Compound, Space group, Case, Method, Result, observed
Ga2Al2AsSb3, P-4m2, -, DFT (PBEsol), min. optical phonon freq. at Γ (imag. as negative) 51.87 cm^-1, -
1T-HfSe2, P-3m1, -0.5% biaxial strain in the (0001) plane, HSE06@PBE, computed minimum direct band gap 2.183 eV, "unstrained HfSe2 (1T, P-3m1): smallest direct gap 2.02 eV (reflectivity)"
matlockite-type SrFCl, P4/nmm, +1.5% uniaxial strain along [100], DFT (PBEsol), atomic volume 19.4 Å3/atom, unstrained SrFCl (P4/nmm): volume 19.74 Å³/atom (diffraction)
Co1 Fe5 Ni4, P2/m, (001) in-plane biaxial strain of +1%, MEAM (force field), energy relative to the unstrained structure 2.415 meV atom⁻¹; half-trace of the in-plane stress tensor (compression negative) 3.264 GPa, -
Mo2 Nb1 Se8 W1, Pmm2, "biaxially strained by +1.5% in the (010) plane, cell otherwise fixed", GFN1-xTB (tight binding), "near-Fermi-level density of states (DOS, window half-width ≈ 0.4 eV) 0.392 states/eV per atom; energy relative to the unstrained structure 4.408 meV atom⁻¹; half-trace of the in-plane stress tensor (compression negative) 2.271 GPa", -
PtPd2NiGe4, Pm, "-2.25% biaxial strain in the (001) plane, other dimensions held", PET-OMat-S (machine-learned potential), energy relative to the unstrained structure 15.61 meV atom⁻¹; half-trace of the in-plane stress tensor (compression negative) -7.287 GPa, -
Cl1 O1 P1 Sb2, P4/nmm, -, DFT-LDA, "near-Fermi-level density of states (DOS, window half-width ≈ 0.2 eV) 0.168 states/eV per atom", -
aktashite (Cu₆Hg₃As₄S₁₂), -, uniaxial strain ∥ [0001]: -1%, PET-MAD-S 1.6+D3(BJ) (machine-learned potential), atomic volume 19.9 Å3/atom, unstrained Cu6Hg3As4S12 (R3): volume 20.31 Å³/atom (diffraction)
Cd2 Mg3 O5, I4̄m2, -, DFT (PBEsol), mass density 4.635 g/cm³; nearest-neighbor distance averaged over all atoms 2.045 Å; unit cell dimension a 3.369 Å; average distance from the Mg site to its 4 nearest neighbors 1.989 Å, -
N2 Si1 Zn1, P3m1, -, PET-OMAD-S (machine-learned potential), atomic volume 10.5 Å3/atom, -
Ti4AlC2Sn, P-6m2, -, DFT (PBEsol), computed energy gap 0.00 eV, -
Ni5 Pd1 Sn2, Pmm2, -, DFT (PBEsol), "near-Fermi-level density of states (DOS, window half-width ≈ 0.2 eV) 0.661 states/eV per atom", -